DFT results

Formula; Symmetry; Functional; Result; experimental value
RbLaS2; R-3m; HSE; computed bandgap 3.47 eV; RbLaS2 (R-3m): band gap = 3.84 eV (doped, band edge in photoluminescence excitation)
Al2Se5; C2/m; r2SCAN+rVV10; electron effective mass m* 0.33 m₀; -
ScZr2Ir2; Cmcm; r²SCAN; computed bandgap 0.00 eV; -
Ca2ScPt4Al3; P-4m2; r²SCAN; enthalpy of formation -1.09 eV per atom; -